DFT results

Within DFT (PBEsol), ordered Nb0.5Ta0.5C (P4/nmm, No. 129) is found to have a computed band gap of 0.00 eV.
Within GW (G0W0 from PBE), TiSiC2 (P-4m2, No. 115) (ε_biax = +2% in the (110) plane) (remark: doubtful: the step to a band edge, which was taken from another method's bands, may not hold here) is found to have a computed band gap of 0.99 eV.
In the lab, Pd2Si (P-62m) shows a band gap of 0 eV (a metal, no gap). Within revPBE, Pd2Si (Fm-3m, No. 225) is found to have a computed band gap of 0.00 eV.
Within PW91, SrMg2As2 (P-3m1, No. 164) is found to have a computed band gap of 1.33 eV.
Within DFT (PBEsol), GaAl2Sb3 (I-4m2, No. 119) is found to have a computed band gap of 0.68 eV.
Within WC, LiCu2Ge (Fm-3m, No. 225) is found to have a computed band gap of 0.00 eV.
When CuScO2 (phase not stated) is measured, the band gap is 3.5 eV. Within PBE0, 2H-CuScO2 (P6_3/mmc, No. 194) is found to have a computed band gap of 4.39 eV.
Within GW (G0W0 from PBE), Au2S (Pn-3m, No. 224) (+2% biaxial (001) strain at constant perpendicular cell length) is found to have a computed band gap of 2.69 eV.
When unstrained CdF2 (Fm-3m) is measured, the band gap is 8.0 eV (approximate). fluorite CdF2 (uniaxial strain ε = -2% along [001]) was studied in r2SCAN+rVV10, where its computed band gap equals 3.71 eV.
Within r2SCAN+rVV10, Tl3TaO4 (I-43m, No. 217) is found to have a computed band gap of 2.78 eV.
As measured, unstrained Li (bcc, Im-3m) has a band gap of 0 eV (a metal, no gap). Within DFT (PBEsol), fcc Li (ε_biax = +3.6% in the (110) plane) is found to have a computed band gap of 0.00 eV.
Experiment gives SiC (2H, P63mc) at ambient pressure a band gap of 3.3 eV (indirect). 2H-SiC (P = 2 GPa) was studied in HSE06+D3(BJ), where its computed band gap equals 3.17 eV.
Within GW (G0W0 from PBEsol), CaAl2Si2-type BaMg2As2 (P-3m1) is found to have a computed band gap of 1.65 eV.
AlBN2 (P-4m2, No. 115) (shear strain of +3% between the [001] and [100] directions) was studied in HSE06@PBE, where its computed band gap equals 3.93 eV.
Within DFT (PBE), SrAs2O6 (P-31m, No. 162) is found to have a computed band gap of 3.23 eV.
Within optB88-vdW, GaAl2P3 (I-4m2, No. 119) is found to have a computed band gap of 1.78 eV.
Within GW (G0W0 from PBE), ordered CdS0.5Te0.5 (P-4m2, No. 115) is found to have a computed band gap of 1.09 eV.
In experiments on K2SiF6 (Fm-3m) at ambient pressure, the optical gap is 9.6 eV (powder, 7.3 K, exciton peak in synchrotron VUV luminescence excitation spectrum). cubic K2SiF6 (Fm-3m, No. 225) (P = 9 GPa) was studied in DFT-LDA, where its computed band gap equals 8.86 eV.
In experiments on ZnO (wurtzite, P63mc) at ambient pressure, the band gap is 3.37 eV (bulk). wurtzite ZnO (P = 8 GPa) was studied in GW (G0W0 from PBE), where its computed band gap equals 2.18 eV.
ordered Mo0.75W0.25 (Fm-3m, No. 225) was studied in DFT (PBEsol), where its computed band gap equals 0.00 eV.
HgZn2S3 (P3m1, No. 156) was studied in HSE06@PBE, where its computed band gap equals 1.73 eV.
LiMgAs (F-43m) (at 10 GPa) was studied in GW (G0W0 from PBEsol), where its computed band gap equals 1.89 eV.
When CdSe (α, P63mc) at ambient pressure is measured, the band gap is 1.74 eV (298 K). cadmoselite (CdSe) (P = 0.5 GPa) was studied in PBE0, where its computed band gap equals 2.08 eV.
When unstrained GaP (sphalerite, F-43m) is measured, the band gap is 2.24 eV (298 K). 3C-GaP (ε_biax = -1% in the (111) plane) was studied in PBE+D3(BJ), where its computed band gap equals 1.53 eV.
Within HSEsol, LuScP2O8 (I-4m2, No. 119) is found to have a computed band gap of 6.51 eV.
Experiment gives unstrained CdTe (F-43m) a band gap of 1.5 eV (bulk). zinc-blende CdTe (F-43m) (+0.8% uniaxial strain along [110]) was studied in HSE06 hybrid DFT, where its computed band gap equals 1.54 eV.
LiPGeO4 (I-4) was studied in DFT (PBEsol), where its computed band gap equals 2.99 eV.
Within HSE06@PBE, Ba2AlTaO6 (Fm-3m, No. 225) is found to have a computed band gap of 5.46 eV.
Within HSE06@PBE, ordered AlSb0.25P0.75 (P-43m, No. 215) is found to have a computed band gap of 1.22 eV.
Measurements on unstrained CeO2 (Fm-3m) find a band gap of 3.2 eV (approximate value). Within HSEsol, ceria (CeO2) (Fm-3m, No. 225) (ε_biax = -0.75% in the (001) plane) is found to have a computed band gap of 3.54 eV.
BeZnSeTe (P3m1, No. 156) (ε_biax = -1% in the (0001) plane) was studied in HSE06+D3(BJ), where its computed band gap equals 2.46 eV.
Measurements on CaIrSi3 (I4mm) find a band gap of 0 eV (a metal, no gap). CaIrSi3 (I4mm) was studied in DFT (PBEsol), where its computed band gap equals 0.00 eV.